According to PBEsol, Ga substituting for Au in AuSb2 (space group Pa-3) (1 in 8) has a substitution energy of 0.43 eV.
According to PBEsol, a (11-20) slab of CoNiCu (space group P3m1) (6.2 Å slab) has a density of states within about 0.2 eV of the Fermi level of 1.144 states/eV per atom, a spin polarisation near the Fermi level of -69.94 % and a largest spin moment on one atom of 1.849 μB.
At the PBE level, Tl3GaAl4 (space group R-3m) (remark: doubtful: it includes the strain energy of another functional's geometry) shows an energy of formation of 0.29 eV per atom.
According to LDA, W_Mo in NiMoP2 (space group P63/mmc) (site fraction 1/8) has a density of states within about 0.4 eV of the Fermi level of 0.343 states/eV per atom.
At the LDA level, a sheet of I-Cu2WS4 (space group I-42m) (1 layer) shows an electron affinity of 4.15 eV.
At the PBE level, LuNbO4 (space group P2/c) shows a density of 7.722 g/cm³, a mean distance to the nearest neighbour of 1.967 Å, a lattice constant a of 5.062 Å, a lattice constant b of 5.391 Å, a lattice constant c of 5.254 Å and a β of the conventional cell of 95.44 °.
According to SevenNet-l3i5 (machine-learned potential), a (001) slab of MoAl12 (space group Im-3) (3.8 Å slab) has a surface energy of 1.14 J/m².
At the r2SCAN+rVV10 level, neutral S_W in ordered W0.5Mo0.5SeS (space group P-6m2) (24-atom host supercell) shows a calculated gap between filled and empty levels of 0.287 eV.
At the PBEsol level, ordered Al1.5Ga0.5O3 (space group R3) shows an energy of formation of -2.85 eV per atom.
At the HSE06@PBE level, a (111) slab of vacancy-ordered double perovskite rubidium hexabromostannate(IV) (space group Fm-3m) (12.3 Å slab) shows an ionization potential of 7.15 eV.
At the SevenNet-0 (machine-learned potential) level, ordered Sn0.125Ge0.125Si0.75O2 (space group C2) shows a bulk modulus of 14 GPa.
According to PBEsol, ordered Cd0.5Hg0.5Se (space group P3m1) has a volume of 28.6 Å³ per atom.
According to PBEsol, a (010) slab of AgBi2S3Br (space group P21/m) (8.0 Å slab) has an electron affinity of 4.34 eV.
At the MACE-MPA-0+D3(BJ) (machine-learned potential) level, LiSbSe2 (space group P4/nmm) (remark: doubtful: the cell is unstable against strain in DFT) shows an elastic constant C11 of 83.37 GPa, an elastic constant C12 of 49.93 GPa, an elastic constant C13 of 13.46 GPa, an elastic constant C33 of 59.35 GPa and an elastic constant C44 of -15.48 GPa.
At the vdW-DF-C09 level, the (110) surface of C54 TiSi2 (space group Fddd) (8.2 Å film) (remark: doubtful: it includes the strain energy of another functional's geometry) shows a surface energy of 2.72 J/m².
Experimentally, WSi2 (I4/mmm) has a volume of 13.48 Å³/atom (diffraction). According to MACE-MPA-0 (machine-learned potential), tetragonal tungsten silicide has a volume of 13.5 Å³ per atom.
At the WC level, K2WBr3Cl3 (space group Fmm2) (remark: doubtful: it includes the strain energy of another functional's geometry) shows an energy of mixing from K2WCl6 and K2WBr6 in the Fm-3m structure of 5.216 meV/atom.
According to r2SCAN, the (11-20) surface of ScGa3C3 (space group P-6m2) (5.1 Å film) has a work function of 3.88 eV.
At the PBE level, MoSeTe (space group P63mc) shows a hole mass (harmonic mean over directions) of 1.171 m_e.
In the lab, Ta2O5 (phase not stated) shows an electron affinity of 3.3 eV. According to PBEsol, a (010) slab of ditantalum pentoxide (Ta2O5) (space group Cmmm) (13.0 Å slab) has an electron affinity of 4.72 eV.
At the PBEsol level, ordered In0.4Al0.2Ga0.4As0.8Sb0.2 (space group Cm) shows an energy of formation of -0.23 eV per atom.
At the PBEsol level, a (001) slab of diiron nitride (Fe2N) (space group Pbcn) (7.1 Å slab) shows a net moment of 1.20 μB per atom.
At the PET-MAD-S 1.6+D3(BJ) (machine-learned potential) level, In3Se2S (space group Cm) shows an energy of formation of -0.70 eV per atom.
At the PBE level, zinc-blende Si0.5Ge0.5 shows a lattice constant a of 5.599 Å.